Calculated properties

wurtzite ZnS, -1% (0001) biaxial strain
functional: PBEsol on HSE06 bands + spin-orbit coupling
mean mobility of electrons over crystal directions at room temperature: 474.3 cm²/Vs
average electron mobility in the strained plane at room temperature: 458.9 cm²/Vs
electron mobility μ⊥ (perpendicular to the strained plane, T = 300 K): 505.2 cm²/Vs
hole mobility μh at room temperature (averaged over directions): 45.52 cm²/Vs
mean in-plane hole mobility at room temperature (plane of strain): 52.07 cm²/Vs
300 K hole mobility in the direction normal to the strained plane: 32.43 cm²/Vs
experiment: unstrained ZnS (phase not stated): electron mobility = 180 cm²/(V s) (298 K), hole mobility = 10 cm²/(V s) (300 K, high-purity)

Al2PAs (space group P-4m2), +4.5% biaxial strain in the (001) plane
functional: GW (G0W0@PBEsol)
theoretical minimum vertical band gap: 1.560 eV

SrP (space group P-62m)
functional: DFT-PBEsol
volume: 27.5 A^3/atom
experiment: volume = 28.14 Å³/atom (diffraction)

MgK2Cl4 (space group I4/mmm)
functional: optB88-vdW
volume: 26.8 A^3/atom